First-principles data

CrRh2 (No. 194) by HSE06 hybrid DFT (remark: doubtful: it includes the strain energy of another functional's geometry) -> formation energy from the elements 0.3 eV atom⁻¹
Co4Se5S3 (No. 146) by SevenNet-0 (machine-learned potential) -> formation energy from the elements -0.3 eV atom⁻¹
La2Au (Pnma), (001) surface, 4.7 Å film by SG4 -> electronic density of states near the Fermi level (within about 0.2 eV) 1.816 states/eV per atom
ZrTiO4 (C2/m), (001) surface, 21.7 Å film by HSE06 hybrid DFT -> calculated band-gap energy 4.1 eV [experiment: bulk ZrTiO4 (alloy, Pbcn): band gap = 3.65 eV (diffuse reflectance at room temperature)]
Ag2Te3S (Cc) by DFT (PBEsol) -> lowest zone-center optical phonon frequency (negative if imaginary) 21.70 cm^-1
La4N2O3 (C2/m), neutral La vacancy (6-fold site), 45-atom cell by HISS -> calculated HOMO-LUMO energy gap ΔEHL 1.873 eV, total magnetic moment per cell 3 μB, largest single-site spin moment (m_max) 0.893 μB
Co3Si (Fm-3m) by DFT (PBEsol) -> lattice parameter a 5.507 angstrom
ilmenite-type zinc metatitanate, (10-11) face, film 16.7 angstroms in thickness by SevenNet-l3i5 (machine-learned potential) -> specific surface energy 0.9 J m-2
Sc3SnCN (No. 164), Sc_Sn^0 defect, 36-atom simulation cell by vdW-DF-C09 (remark: doubtful: the average over energy may be far from the value at the Fermi level itself, and can even change the other way) -> electronic density of states near the Fermi level (within about 0.4 eV) 0.425 states/eV per atom
wurtzite-stannite Cu2CdSiSe4, Hg_Cd defect, 1 out of 4 by HSE06 hybrid DFT -> calculated largest energy gap near the Fermi level 1.412 eV, calculated HOMO-LUMO energy gap ΔEHL 1.412 eV
Ag7Cu3 (No. 38), (010) face, film 4.0 angstroms in thickness by HSE06 hybrid DFT -> work function 4.4 eV
BaFe2C2 (I4/mmm) by SOGGA11 -> electronic density of states near the Fermi level (within about 0.4 eV) 0.762 states/eV per atom